| Crystal | Symmetry | System | Method | Atomic volume [Å³/atom] | observed |
|---|---|---|---|---|---|
| LiAg | R-3m | - | PBE+D4 | 15 | LiAg (Pm-3m): volume = 15.90 Å³/atom (diffraction) |
| InGaN2 | R3m, no. 160 | +3.6% uniaxial strain along [0001] | GFN1-xTB (tight binding) | 15 | - |
| SiGe | P-6m2, no. 187 | +3.6% biaxial strain in the (0001) plane | LDA | 22 | - |
| NbAs2 | C2/m, no. 12 | - | GGA-PBEsol | 18 | volume = 18.01 Å³/atom (295 K, diffraction) |
| TaVC | P3m1, no. 156 | - | GGA-PBEsol | 12 | - |
| KTaS3 | Pm-3m | - | r²SCAN | 23 | - |
| rocksalt SrS | - | at 8 GPa | CHGNet 0.3.0 (machine-learned potential) | 24 | SrS (Fm-3m) at ambient pressure: volume = 27.27 Å³/atom (diffraction) |
| AlTaCN | P3m1, no. 156 | - | r²SCAN | 12 | - |
| calcite LuBO3 | R-3c, no. 167 | - | PET-OMat-S (machine-learned potential) | 11 | volume = 11.31 Å³/atom (diffraction) |
| B2 TaMo | - | - | GGA-PBE | 17 | - |
| Ba2TeS | P4/mmm, no. 123 | - | GGA-PBEsol | 37 | - |
| LiI | P6_3mc, no. 186 | - | GGA-PBEsol | 32 | LiI (Fm-3m): volume = 27.00 Å³/atom (diffraction) |
| YPtSb | F-43m | at 1 GPa | rSCAN | 24 | YPtSb (F-43m) at ambient pressure: volume = 23.05 Å³/atom (diffraction) |
| NaZnSb | P4/nmm | -2% biaxial strain in the (001) plane | PET-OMAD-S (machine-learned potential) | 23 | unstrained NaZnSb (P4/nmm): volume = 24.61 Å³/atom (diffraction) |
| zincblende CdTe | - | - | PET-MAD-S 1.6 (machine-learned potential) | 35 | volume = 34.01 Å³/atom (diffraction) |
| Pd2Ag3 | P-3m1, no. 164 | - | GGA-PBE | 19 | - |
| KNa2Sb | Fm-3m, no. 225 | - | LDA | 27 | - |
| GaAl2AsN4 | I-42m, no. 121 | - | GGA-PBEsol | 12 | - |
| Cu3Au-type Au3Pd | - | - | r²SCAN | 17 | - |
| zincblende ZnSe | - | at 2 GPa | LDA | 21 | ZnSe (F-43m) at ambient pressure: volume = 22.76 Å³/atom (diffraction) |
| AlB2-type YB2 | - | - | PET-OMAD-S (machine-learned potential) | 12 | volume = 12.12 Å³/atom (diffraction) |
| Au5Sn | R32 | - | vdW-DF-cx | 18 | volume = 17.88 Å³/atom (diffraction) |
| NbMo3N4 | P-6m2, no. 187 | - | r²SCAN | 10 | - |
| 2H-Ge | - | at 1.5 GPa | GGA-PBE | 23 | Ge (Fd-3m) at ambient pressure: volume = 22.64 Å³/atom (298 K, diffraction) |